First-principles data

CdHgS2 (P3m1)
functional: DFT-PBEsol
B_0: 61 GPa

body-centered cubic Li
functional: DFT-PBEsol
B_0: 13 GPa
expt.: bulk modulus = 13.3 GPa (single crystal, from single-crystal elastic constants)

Al3N2P (#119)
functional: PET-OMAD-S (machine-learned potential)
B_0: 144 GPa

Re2W3 (#166)
functional: DFT-PBEsol
B_0: 346 GPa

CuMo2Pt (#99)
functional: DFT-PBEsol
B_0: 252 GPa

tetragonal O3PbTi, +2% biaxial strain parallel to (001)
functional: DFT-PBEsol
B_0: 98 GPa
expt.: unstrained O3PbTi (tetragonal perovskite, P4mm): bulk modulus = 85.7 GPa (X-ray diffraction)

AuInPdSb (#156)
functional: PET-OMat-S (machine-learned potential)
B_0: 79 GPa

Bi2CaMg2 (#164), pressurized to 4 GPa
functional: DFT-PBEsol
B_0: 54 GPa
expt.: Bi2CaMg2 (P-3m1) at ambient pressure: bulk modulus = 37 GPa (synchrotron XRD in a diamond anvil cell)

CHf2N2W (#156)
functional: PET-MAD-S 1.6 (machine-learned potential)
B_0: 274 GPa

CdBeSSe (R3m)
functional: PET-OMAD-S (machine-learned potential)
B_0: 64 GPa

CdSe2Zn (#115)
functional: DFT-PBEsol
B_0: 58 GPa

rock-salt ClNa
functional: DFT-PBE
B_0: 24 GPa
expt.: bulk modulus = 24 GPa (300 K)

AgCuIn (F-43m)
functional: PET-OMat-S (machine-learned potential)
B_0: 68 GPa

TiMoN2 (P63/mmc)
functional: PET-OMat-S (machine-learned potential)
B_0: 304 GPa

CoRuSi2 (#123)
functional: DFT (LDA)
B_0: 266 GPa

rock-salt BaS (#225)
functional: DFT-PBEsol
B_0: 47 GPa
expt.: bulk modulus = 39.42 GPa (powder)

GeSSe (#156), uniaxial strain ε = -0.5% along [0001]
functional: PBE+D3(BJ)
B_0: 40 GPa

Al (#166)
functional: DFT-PBEsol
B_0: 53 GPa
expt.: Al (Fm-3m): bulk modulus = 72.2 GPa (isothermal)

AuGaO2 (R-3m)
functional: DFT-PBEsol
B_0: 176 GPa

As3In4N (#215)
functional: PET-OMAD-S (machine-learned potential)
B_0: 67 GPa

O4SiSn (#88)
functional: DFT-PBEsol
B_0: 205 GPa

BaBi2Mg2 (#164)
functional: DFT (LDA)
B_0: 38 GPa

Li4SSe (#123)
functional: PET-OMAD-S (machine-learned potential)
B_0: 38 GPa

Heusler Cu2InY (#225)
functional: DFT-PBEsol
B_0: 97 GPa